Computed values

Q: What does RPBE give for the (110) facet of B2 cobalt aluminide (4.0 Å slab)?
A: The workfunction is 4.6 eV.

Task: estimate the PBE+D3(BJ) result for neutral antisite Sn on the Se sublattice in TiSnS$_3$Se (P3m1, #156) (supercell size: 24 atoms).
Answer: mean radial shift ⟨Δr⟩ of the defect's first neighbours (negative if inward) 0.066 Å and maximum displacement of a host atom from its unrelaxed position 0.166 Å

Task: estimate the PBEsol result for a (100) slab of alumina (thickness ≈ 12 Å, In substituted for the outermost Al).
Answer: conduction band minimum below the vacuum level 3.6 eV

Q: What does r2SCAN0+D4 give for the (0001) surface of alpha-quartz SiO2 (P3221) (12.7 Å film)?
A: The calculated lowest direct band-gap energy E$_{dir}$ is 6.724 eV.
In the lab, bulk SiO2 (P42/mnm) shows an optical gap of 8.75 eV (single crystal, 290 K, optical absorption threshold).

Task: estimate the PBE+D3(BJ) result for SnGe (F-43m) (remark: doubtful).
Answer: density of states within about 0.4 eV of the Fermi energy 0.064 states/eV per atom

Q: What does PBE give for the neutral Al vacancy (next to 3 Al, 1 Ga and 8 Ti) in ordered TiGa$_{0.25}$Al$_{0.75}$ (Cmmm, #65) (supercell size: 32 atoms)?
A: The density of states within about 0.4 eV of the Fermi energy is 0.874 states/eV per atom.

Q: What does PBEsol give for N substituting for Se (4-fold site) in ZrSe2 (P21/c) (1 in 16)?
A: The substitution energy E$_{sub}$ is 1.3 eV.

Q: What does r²SCAN give for the (11$\bar{2}$0) facet of PbFCl (P6$_3$/mmc, #194) (4.3 Å slab)?
A: The ionisation energy is 7.2 eV.

Task: estimate the PET-OMat-S (machine-learned potential) result for the neutral Ge vacancy in scheelite-type hafnium germanate (24-atom supercell, elemental reference states).
Answer: formation energy E$_f$ 10.4 eV

Task: estimate the PBE result for neutral interstitial O in ordered In$_{0.8}$Ga$_{0.2}$As (Cm, #8) (supercell size: 30 atoms).
Answer: calculated HOMO-LUMO gap 0.000 eV

Task: estimate the LDA result for a neutral O vacancy (next to 3 Al and 1 Cd) in ZnCdAl4O8 (F-43m) (28-atom cell).
Answer: calculated maximum bandgap in the neighbourhood of the Fermi energy 1.834 eV and calculated HOMO-LUMO gap 1.834 eV

Task: estimate the LDA result for the (11$\bar{2}$0) facet of GeSi$_2$ (P3m1, #156) (hydrogen-terminated film, 3.9 Å thick).
Answer: calculated lowest direct band-gap energy E$_{dir}$ 2.039 eV

Q: What does r²SCAN give for Se substituting for As (8-fold site) in RbCd4As3 (R-3m) (1 in 12)?
A: The density of states within about 0.4 eV of the Fermi energy is 0.093 states/eV per atom.

Q: What does PBEsol give for Hf$_4$Co$_7$Ge$_6$ (Im$\bar{3}$m, #229)?
A: The density of states within about 0.4 eV of the Fermi energy is 0.452 states/eV per atom.

Q: What does WC give for ordered PtSi$_{0.25}$Ge$_{0.75}$ (Pm, #6) (remark: doubtful: it includes the strain energy of another functional's geometry)?
A: The ΔE$_f$ is -0.6 eV atom⁻¹.

Task: estimate the r²SCAN result for neutral interstitial H in SrAu$_2$Se$_4$ (I4$_1$/a, #88) (28-atom supercell, elemental reference states) (remark: doubtful: it includes the strain energy of another functional's geometry).
Answer: formation energy E$_f$ 0.9 eV

Q: What does LDA give for P substituting for S in 2H-MoS2 (P63/mmc) (under +1.5% of biaxial strain in the (0001) plane, 1 in 16) (remark: doubtful: it includes the strain energy of another functional's geometry)?
A: The substitution energy E$_{sub}$ is 1.7 eV.

Q: What does PBEsol give for Ir substituting for Os (site 2 of 2) in OsSi (R3) (under +1% of biaxial strain in the (111) plane, 12.5% Ir) (remark: doubtful: the moment doesn't fit the electron count, so bands are partly filled on this k-mesh)?
A: The total spin magnetic moment of the cell is 0.884 Bohr magnetons and the largest atomic spin magnetic moment is 0.144 Bohr magnetons.

Task: estimate the PBE result for SnSiO4 (C2221).
Answer: unit cell dimension a 7.442 Å, lattice parameter b 7.450 Å and c lattice constant 7.577 Å

Q: What does PBEsol give for NaLi$_3$InVO$_6$ (P1, #1) (remark: doubtful)?
A: The electron effective mass m* is 4.28 m_0.

Q: What does r²SCAN give for Ge substituting for Sb in In3As2Sb (P3m1) (1 in 4)?
A: The substitution energy E$_{sub}$ is 0.8 eV.

Task: estimate the PBE result for the (10$\bar{1}$0) facet of aluminum nitride (5.4 Å slab).
Answer: nearest-neighbor distance averaged over all atoms 1.807 Å, distance between the top and bottom atomic planes of the slab 3.539 Å and minimum interatomic distance 1.784 Å

Task: estimate the r²SCAN result for Ti$_6$BGa$_2$ (P$\bar{6}$2m, #189).
Answer: ΔE$_f$ -0.5 eV atom⁻¹

Task: estimate the r²SCAN result for the (110) facet of TiNbRu$_2$ (P4/mmm, #123) (8.6 Å slab) (remark: doubtful).
Answer: density of states within about 0.2 eV of the Fermi energy 0.705 states/eV per atom